DFT results

- orthorhombic Ti2BiSb3 (space group Fmm2, No. 42), -0.5% biaxial strain in the (001) plane: GAM V/N 21.8 Å3/atom
- orthorhombic BeHgCuS3 (space group Imm2, No. 44): DFT-PBEsol V/N 18.2 Å3/atom
- orthorhombic VNi3Se4 (space group Ima2, No. 46): DFT-PBEsol V/N 17.9 Å3/atom
- trigonal Li2ZrF6: DFT-PBEsol V/N 11.1 Å3/atom [experiment: volume 11.12 Å³/atom (diffraction)]
- orthorhombic AgAuAl (space group Fmm2, No. 42): EAM (force field) V/N 17.3 Å3/atom
- cubic Ba2SrScO6 (space group Fm-3m, No. 225): DFT-PBEsol V/N 16.5 Å3/atom
- tetragonal Ba2Cu3Se2Te2 (space group I4/mmm, No. 139): DFT-r2SCAN V/N 27.3 Å3/atom
- monoclinic Pd8AgAu (space group P2/m, No. 10): DFT-r2SCAN V/N 15.4 Å3/atom
- cubic NiAu (space group Pm-3m, No. 221): TPSS V/N 13.9 Å3/atom
- Sr3MnN3 (space group P63/m), spins alternating (0001) planes: DFT-PBEsol V/N 18.6 Å3/atom
- cubic Pb2C (space group Fm-3m, No. 225): DFT-r2SCAN V/N 23.5 Å3/atom
- hexagonal La6InGa2 (space group P-62m, No. 189): r2SCAN+SOC V/N 31.5 Å3/atom
- body-centered cubic W: DFT-r2SCAN V/N 15.9 Å3/atom [experiment: volume 15.85 Å³/atom (diffraction)]
- orthorhombic TaV2Si6 (space group C222, No. 21), at 2.5 GPa: DFT-r2SCAN V/N 13.1 Å3/atom
- orthorhombic Ir3Fe3Pd (space group Cmcm, No. 63): PET-OMat-S (machine-learned potential) V/N 13.6 Å3/atom
- C6H16ClIN2Zn (space group C2/c): r2SCAN+D3(BJ) V/N 10.6 Å3/atom [experiment: volume 10.90 Å³/atom (100 K, diffraction)]
- cubic Rh3GaC (space group Pm-3m, No. 221): AM05 V/N 12.7 Å3/atom
- orthorhombic Ti5Si (space group Cmmm, No. 65): DFT-PBEsol (remark: doubtful: it relaxed to a cell whose proportions differ from the given one's by over 8%) V/N 15.6 Å3/atom
- monoclinic Fe6PtPd (space group Cm, No. 8): MACE-MPA-0 (machine-learned potential) V/N 13.0 Å3/atom
- tetragonal PtTi4Al5 (space group P4/m, No. 83), +1.2% uniaxial strain along [001]: SevenNet-l3i5 (machine-learned potential) (remark: doubtful: it relaxed to a cell whose proportions differ from the given one's by over 8%) V/N 15.8 Å3/atom
- trigonal ScTiSnN (space group P-3m1, No. 164): DFT-r2SCAN V/N 15.7 Å3/atom
- tetragonal Mg3RuAu2 (space group P4/mmm, No. 123): DFT (LDA) V/N 15.9 Å3/atom
- trigonal SrCoGaO6 (space group P-31c, No. 163): DFT-r2SCAN V/N 13.0 Å3/atom
- trigonal InAl5As3P3 (space group P3m1, No. 156): MS1 V/N 22.7 Å3/atom